Computed values

At the r2SCAN with spin-orbit coupling level, Sr16LaY7Ta8O48 (I4/m) shows a bandgap computed using r2SCAN with SOC of 4.16 eV.
At the DFT-r2SCAN level, LiNb5O8 (P21/c) shows a D_calc of 5.31 g/cc, a decomposition energy (negative if stable) of 124 meV/atom and an E_coh of 6.50 eV per atom.
According to DFT-r2SCAN, the CaGa2P2(10-10) surface (P63/mmc) has a surface energy σ of 0.8 J/m2.
According to r2SCAN+rVV10, the (100) surface of Ba3Sn2 (P4/mbm) has a surface energy σ of 0.6 J/m2.
At the G0W0@r2SCAN (with r2SCAN's spin-orbit coupling added) level, PbS3 (Aea2) shows a computed lowest direct G₀W₀ quasiparticle gap including SOC of 1.82 eV and a computed energy of the minimum direct gap above Eg in G₀W₀ with SO coupling of 0.29 eV.
At the DFT-r2SCAN level, Ag8Zn4In (C2/m) shows a bulk modulus B0 of 99 GPa.
At the DFT-HSE06 level, trigonal lanthanum scandium borate shows an enthalpy of formation of -3.2 eV per atom.
According to DFT-r2SCAN, CaPb3Se4 (Cmmm) has a computed energy gap of 0.9 eV.
According to DFT-HSE06, CaAl2Se2S2 (Fddd) has a computed direct band gap of 4.23 eV.
At the DFT-r2SCAN level, Cu4Te3Se (Pmm2) shows a net magnetization of 0.0 Bohr magnetons per atom.
According to r2SCAN+rVV10, Bi7NbAs8S24 (P1) has an enthalpy of formation of -0.3 eV per atom.
According to DFT-r2SCAN, Zr3Pd3Al2 (P63/mcm) has a cell volume per atom of 18 Å3/atom.
At the DFT-r2SCAN level, Gd2W4O15 (P-1) shows a D_calc of 6.66 g/cc, a decomposition energy (negative if stable) of 13 meV/atom and an E_coh of 6.65 eV per atom.
At the DFT-HSE06 level, KNa2GdBr6 (P21) shows a computed energy gap of 5.4 eV.
According to r2SCAN+rVV10, BaSrAs3 (Pnna) has a modulus of rigidity of 21 GPa and a Young's modulus E of 55 GPa.
According to DFT-HSE06, BiMnVO5 (P-1) has a computed direct band gap of 2.91 eV. In experiments on it, the band gap is 1.8 eV (powder, diffuse reflectance).